Simulation summary

[GFN1-xTB (tight binding)] RuO₂ [P4₂/mnm, tetragonal], +1% axial strain in the [110] direction: mean atomic volume = 11 Å3/atom; vs expt.: unstrained RuO2 (P42/mnm): volume 10.46 Å³/atom (diffraction)
[PBEsol] Au₂AgSn [P6̄m2, hexagonal]: mean atomic volume = 21 Å3/atom
[PBEsol] rock-salt ScSe: mean atomic volume = 20 Å3/atom; vs expt.: volume 20.09 Å³/atom (diffraction)
[PET-MAD-S 1.6+D3(BJ) (machine-learned potential)] zinc-blende InP: mean atomic volume = 25 Å3/atom; vs expt.: volume 25.41 Å³/atom (diffraction)
[PBE] rock-salt TlCl [Fm-3m]: mean atomic volume = 35 Å3/atom; vs expt.: TlCl (Pm-3m): volume 29.68 Å³/atom (diffraction)
[LDA] body-centered cubic Li, -2.25% isotropic strain within the (111) plane: mean atomic volume = 18 Å3/atom; vs expt.: unstrained Li (Im-3m): volume 21.61 Å³/atom (293 K, diffraction)
[SCAN] antifluorite Mg₂Pb: mean atomic volume = 27 Å3/atom; vs expt.: volume 26.62 Å³/atom (diffraction)
[PBEsol] K [Im3̄m, cubic]: mean atomic volume = 71 Å3/atom; vs expt.: volume 75.62 Å³/atom (diffraction)
[r2SCAN] ZrW3Al2C2 [P3m1]: mean atomic volume = 14 Å3/atom
[r2SCAN] TaSiC₂ [P3m1, trigonal]: mean atomic volume = 12 Å3/atom
[PBE+D3(BJ)] BN [F4̄3m, cubic], -1.5% isotropic strain within the (001) plane: mean atomic volume = 6 Å3/atom; vs expt.: unstrained BN (F-43m): volume 5.91 Å³/atom (diffraction)
[r2SCAN] zinc-blende CdTe [F-43m]: mean atomic volume = 35 Å3/atom; vs expt.: volume 34.01 Å³/atom (diffraction)
[CHGNet 0.3.0 (machine-learned potential)] ordered In₀.₅Al₀.₅N [P3m1, trigonal]: mean atomic volume = 13 Å3/atom
[PET-OMAD-S (machine-learned potential)] NaSnAs [P6₃mc, hexagonal]: mean atomic volume = 27 Å3/atom
[PET-MAD-S 1.6 (machine-learned potential)] white tin (Sn), +1% isotropic strain within the (001) plane: mean atomic volume = 28 Å3/atom; vs expt.: unstrained Sn (I41/amd): volume 27.06 Å³/atom (298 K, diffraction)
[LDA] hexagonal GaN, -3% axial strain in the [0001] direction: mean atomic volume = 11 Å3/atom; vs expt.: unstrained GaN (P63mc): volume 11.52 Å³/atom (diffraction)
[PBE+D3(BJ)] CaCl2 [Fm-3m]: mean atomic volume = 25 Å3/atom; vs expt.: CaCl2 (Pnnm): volume 28.09 Å³/atom (diffraction)
[LDA] zinc-blende AlAs: mean atomic volume = 23 Å3/atom; vs expt.: volume 22.67 Å³/atom (diffraction)
[PBE] gamma-MoC, under an applied pressure of 5 GPa: mean atomic volume = 10 Å3/atom
[r2SCAN] ordered Ga₀.₂₅Al₀.₇₅As [P4̄3m, cubic]: mean atomic volume = 23 Å3/atom
[PET-OMAD-S (machine-learned potential)] CsCl-type RuSi: mean atomic volume = 12 Å3/atom
[r2SCAN] TiRuPtSi₂ [I4̄m2, tetragonal]: mean atomic volume = 15 Å3/atom
[PET-OMat-S (machine-learned potential)] ε-TiH₂: mean atomic volume = 7 Å3/atom; vs expt.: volume 7.25 Å³/atom (diffraction)
[PBE] BaLi [Pm3̄m, cubic]: mean atomic volume = 43 Å3/atom
[RPBE] ordered Sn₀.₅Ge₀.₂₅Si₀.₂₅ [P4̄m2, tetragonal], +3% axial strain in the [001] direction: mean atomic volume = 30 Å3/atom
[WC] Mg₂Si [Fm3̄m, cubic]: mean atomic volume = 21 Å3/atom; vs expt.: volume 21.34 Å³/atom (diffraction)
[PET-OMAD-S (machine-learned potential)] NaCl-type LaP: mean atomic volume = 27 Å3/atom; vs expt.: volume 27.34 Å³/atom (diffraction)
[PBEsol] half-Heusler LiZnAs [F-43m], -2% biaxial strain in the (001) plane: mean atomic volume = 17 Å3/atom
[PBE] PdCuSnSb [P3m1, trigonal]: mean atomic volume = 21 Å3/atom
[PBEsol] fcc Ca [Fm-3m]: mean atomic volume = 41 Å3/atom; vs expt.: volume 43.34 Å³/atom (diffraction)
[PBE] zinc-blende GaSb: mean atomic volume = 30 Å3/atom
[LDA] Ca2MgC3N6 [C2/m]: mean atomic volume = 12 Å3/atom